Computed values

[PBEsol] ordered Mg0.25Zn0.75S (Cm): theoretical direct band gap = 2.294 eV [experimental value: Mg0.25Zn0.75S (alloy, P63mc): band gap = 3.95 eV (film, 300 K, optical transmission)]